Benchmark for 9R-BaMnO3

### Volume
| source | value | notes |
|---|---|---|
| r2SCAN+U | 12.98 Å³/atom | calculated |
| r2SCAN+rVV10 | 12.71 Å³/atom | calculated |
| r2SCAN meta-GGA | 12.88 Å³/atom | calculated |
| HSE06 hybrid DFT | 12.86 Å³/atom | calculated |
| experiment | 12.93 Å³/atom | diffraction |